Computed values

Calculations on PtNi8 (I4/mmm) (spins ferromagnetic) with DFT-HSE06 yield a calculated VBM–CBM gap of 0.0 eV.

Calculations on tetragonal In<sub>3</sub>NaSb<sub>2</sub>Te<sub>2</sub> (P-4m2, No. 115) with B3LYP yield a calculated VBM–CBM gap of 1.1 eV.

With DFT-HSE06, we obtain for orthorhombic Pt-Al compound Pt<sub>5</sub>Al<sub>7</sub> (Amm2, No. 38) (on the lattice of Ag5Al7) a calculated VBM–CBM gap of 0.0 eV.

Calculations on orthorhombic Fe<sub>3</sub>Se (iron selenide) (Cmcm, No. 63) with HISS yield a calculated VBM–CBM gap of 0.0 eV.

Calculations on rhombohedral Al<sub>5</sub>In<sub>2</sub>Sb<sub>6</sub>As (R3m, No. 160) with PBE0-1/3 yield a calculated VBM–CBM gap of 1.7 eV.

With PBEsol+DMFT, we obtain for Ca2RuBiO6 (C2/m) a calculated VBM–CBM gap of 0.8 eV.

With DFT-PBEsol, we obtain for rhombohedral SnHfSi<sub>4</sub>CGe<sub>5</sub> (R3, No. 146) a calculated VBM–CBM gap of 0.0 eV.

Calculations on Ca2Zn6SiGe (Amm2) with DFT (LDA) yield a calculated VBM–CBM gap of 0.0 eV.

With DFT-HSE06, we obtain for tetragonal Ca<sub>3</sub>PbSe<sub>4</sub> (calcium lead selenide) (P4/mmm, No. 123) a calculated VBM–CBM gap of 1.6 eV.

With LDA (VWN), we obtain for cubic Nb-Ru-Co compound NbRuCo<sub>4</sub> (F-43m, No. 216) a calculated VBM–CBM gap of 0.0 eV.

With DFT-HSE06, we obtain for CeNi (Cmcm) (+1% uniaxial strain along [010], other dimensions held) a calculated VBM–CBM gap of 0.0 eV. Experimentally, unstrained CeNi (Cmcm) has a band gap of 0 eV (a metal, no gap).

With DFT-PBEsol, we obtain for Bi3SbV4O16 (P2) a calculated VBM–CBM gap of 1.9 eV.

Calculations on antiperovskite La3InO (Pm-3m) with DFT-HSE06 yield a calculated VBM–CBM gap of 0.0 eV. When it is measured, the band gap is 0 eV (perovskite, a metal, no gap).

Calculations on trigonal GeSb<sub>4</sub>S<sub>7</sub> (P-3m1, No. 164) (+0.75% biaxial strain in the (0001) plane) with r²SCAN0 yield a calculated VBM–CBM gap of 1.5 eV.

Calculations on tetragonal CoCuO<sub>4</sub> (cobalt copper oxide) (I4<sub>1</sub>md, No. 109) with DFT-HSE06 yield a calculated VBM–CBM gap of 0.0 eV.

With DFT-PBEsol, we obtain for rhombohedral TiCuNS (R-3m, No. 166) (at 16 GPa) a calculated VBM–CBM gap of 0.0 eV.